First-principles data

1. BaSnF6 (Fm-3m), -0.8% biaxial strain in the (111) plane: r2SCAN+rVV10 calculated E_g 6.72 eV
2. Pt2Ge2TeSe (No. 4), +1% strain applied along the [010] axis: DFT-HSE06 calculated E_g 0.52 eV
3. C6H12 (No. 14), at p = 1 GPa: HSE06+D3 calculated E_g 8.23 eV
4. GaAl4Zn3 (No. 166): vdW-DF3-opt2 calculated E_g 0.00 eV
5. SbF3 (No. 40): HSEsol calculated E_g 5.53 eV [experiment: optical gap 4.3 eV (UV-vis-NIR absorption edge)]
6. In2NP (No. 160), at p = 8 GPa: sX-LDA calculated E_g 0.00 eV
7. RbZnAuTe2 (Cmme), -2.4% biaxial strain in the (010) plane: DFT-HSE06 calculated E_g 2.26 eV
8. Ta3ZrSi2 (No. 42): DFT-r2SCAN calculated E_g 0.00 eV
9. LuOF (No. 166): DFT-HSE06 calculated E_g 6.97 eV
10. Lu2Se3 (No. 166), cell parameters taken from Lu2S3: HSE06+D3(BJ) calculated E_g 1.83 eV
11. KH2PO3S (No. 8), (001) plane strained biaxially by +2%: HSE06@PBE calculated E_g 5.86 eV
12. Ru4VTi3 (No. 123): DFT-r2SCAN calculated E_g 0.00 eV
13. 8H-SiC (P63mc), -0.8% biaxial strain in the (11-20) plane: TASK calculated E_g 2.34 eV [experiment: unstrained SiC (8H, P63mc): band gap 2.86 eV (indirect, exciton gap)]
14. Al4Ga2N3P3 (No. 8), (100) plane strained biaxially by +1%: DFT-HSE06 calculated E_g 1.12 eV
15. Hf2OsIn (P4/mmm): HSE12 calculated E_g 0.00 eV
16. Al5As4Sb (I-4): DD-r2SCANH calculated E_g 2.13 eV
17. corundum-type In2S3, under uniaxial strain of +1.5% in the [0001] direction, other dimensions fixed: DFT-HSE06 calculated E_g 1.35 eV [experiment: unstrained In2S3 (β, I41/amd): band gap 2.0 eV (direct)]
18. Li4HF3 (No. 221), +0.75% strain applied along the [111] axis: DFT (LDA) calculated E_g 6.87 eV
19. ReTe2 (P63/mmc): rev-vdW-DF2 calculated E_g 0.00 eV
20. Y2InGaAl3N7 (Cm): DFT-HSE06 calculated E_g 2.81 eV
21. Ni3S (C2/m): PBEsol+DMFT calculated E_g 0.00 eV
22. Pb2IrCa (No. 63): r2SCAN+rVV10 calculated E_g 0.00 eV
23. Co2Pt2Ni3 (C2/m), +0.8% uniaxial strain along [010]: PBEsol+DMFT calculated E_g 0.00 eV
24. Sr2OSe (P4/nmm): LAK calculated E_g 3.00 eV